DFT results

Crystal & Space group & Case & Theory & Remark & Result & experiment \\
\hline
Ga2O3 & R3m & - & GW (G0W0@r2SCAN) & - & calculated largest spacing between adjacent energy levels near the Fermi level 3.757 eV; calculated highest occupied to lowest unoccupied eigenvalue gap 3.757 eV & Ga2O3 (monoclinic, C2/m): band gap = 4.9 eV \\
monoclinic InBi$_{3}$Se$_{6}$ & #8 & - & DFT-LDA & - & calculated largest spacing between adjacent energy levels near the Fermi level 0.331 eV; calculated highest occupied to lowest unoccupied eigenvalue gap 0.331 eV & Bi1.5In0.5Se3 (alloy, R-3m): band gap = 0.6 eV (film, optical) \\
NaBa3TaO6 & R-3c & Zr substituting for Ta, 1 in 4 & r2SCAN-L & - & calculated largest spacing between adjacent energy levels near the Fermi level 3.642 eV; calculated highest occupied to lowest unoccupied eigenvalue gap 0.000 eV & - \\
zinc-blende AlAs & F-43m & Bi substituting for As, 3.7% Bi & hybrid DFT (HSE06) & - & calculated largest spacing between adjacent energy levels near the Fermi level 1.930 eV; calculated highest occupied to lowest unoccupied eigenvalue gap 1.930 eV & undoped AlAs (F-43m): band gap = 2.16 eV (approximate) \\
Hf2Zr2S7Se & P3m1 & neutral S vacancy (site 6 of 7), 48-atom cell & r2SCAN+rVV10 & doubtful: the moment doesn't fit the electron count, so bands are partly filled on this k-mesh & calculated largest spacing between adjacent energy levels near the Fermi level 0.486 eV; calculated highest occupied to lowest unoccupied eigenvalue gap 0.000 eV & - \\
monoclinic MnTiO$_{4}$ & #14 & neutral vacant O site (next to 2 Mn and 1 Ti), supercell size: 36 atoms & GW (G0W0@r2SCAN) & - & calculated largest spacing between adjacent energy levels near the Fermi level 1.725 eV; calculated highest occupied to lowest unoccupied eigenvalue gap 1.725 eV & - \\
orthorhombic RbCO$_{2}$ & #55 & neutral He interstitial, supercell size: 32 atoms & DFT (PBEsol) & - & calculated largest spacing between adjacent energy levels near the Fermi level 2.906 eV; calculated highest occupied to lowest unoccupied eigenvalue gap 2.906 eV & - \\
HfZrTiS6 & P3m1 & N substituting for S (site 1 of 6), 1 in 24 & DD-r2SCANH & doubtful & calculated largest spacing between adjacent energy levels near the Fermi level 0.574 eV; total spin magnetic moment of the cell 0.500 μ_B; max. atomic spin moment m$_{s}$ 0.111 μ_B & - \\